Calculated properties

Formula, Space group, Case, Method, Volume [Å³/atom], observed
BaRhCu2, R-3m, -, HSE03+SOC, 22, -
half-Heusler ScRhTe, -, +0.75% biaxial strain in the (001) plane, rev-vdW-DF2, 21, -
ordered Cd0.75Zn0.25S, P-43m, -, PET-OMat-S (machine-learned potential), 25, -
WS3, P4/ncc, -, DFT (PBEsol), 24, -
RbSnSb, P3m1, -, TM, 38, -
MgHg2WN4, I-42m, -, PET-MAD-S 1.6 (machine-learned potential), 15, -
Al2Se2ClBr, Cm, -, rVV10, 28, -
NaIrSeS, Cm, -, r²SCAN+SOC, 19, -
SnO2, C2/m, -, DFT (PBEsol), 13, SnO2 (P42/mnm): volume 11.91 Å³/atom (diffraction)
GaAlNAs, P3m1, at 6 GPa, r²SCAN+D3(BJ)-ATM, 16, -
CaHfAu2, P4/mmm, -, DFT (PBEsol), 21, -
TiTaNbAl9, Fmm2, -, DFT-LDA, 15, -
Cs2MgPbTe4, I-42m, -, DFT (PBEsol), 38, -
ZrTa2Ge2Si4, C222, -, r²SCAN+SOC, 16, -
Cd2Sn2BiAs3, C2, -, HSE06 hybrid DFT, 31, -
GeS2, I-42d, +1.2% uniaxial strain along [110], HSE06 hybrid DFT, 25, unstrained GeS2 (I-42d): volume 22.88 Å³/atom (diffraction)
AlClBr2, P1, -, HSE06+D3(BJ), 25, -
RbNa2CuS2, I4/mmm, -, PBEsol+D3(BJ), 25, -
Ti4RuPd, P4/mmm, -1% biaxial strain in the (001) plane, HSE06 hybrid DFT, 15, -
Ti2CSi, P63/mmc, -, mBEEF, 13, -
Be2SnGeAs4, I-4, -1% biaxial strain in the (001) plane, r2SCAN meta-GGA, 21, -
Hf2PdAu3, P4mm, -, r2SCAN meta-GGA, 18, -
LaFeGe3, I4mm, -0.75% biaxial strain in the (001) plane, r2SCAN meta-GGA, 19, "unstrained LaFeGe3 (I4mm): volume 19.01 Å³/atom (295 K, diffraction)"
Si7C, P-4m2, -0.8% biaxial strain in the (110) plane, LAK, 17, -
Hf2InC MAX phase, -, at 4 GPa, DFT-LDA, 16, -
KN3, P4/mmm, -, PET-OMat-S (machine-learned potential), 18, KN3 (I4/mcm): volume 16.62 Å³/atom (diffraction)
Rb4Br2IClF4, Amm2, -, DFT-LDA, 25, -
FeRhCoSi, F-43m, +2% uniaxial strain along [001], rev-vdW-DF2, 12, -
BeMg3SeS3, Cm, -, PET-OMat-S (machine-learned potential), 22, -
SnCl3, R-3, -, DFT-LDA, 30, -
OsTlOCl4, C2/m, +1% biaxial strain in the (100) plane, rVV10, 22, -
Ti5Ir, Cmmm, -, r²SCAN+SOC, 16, -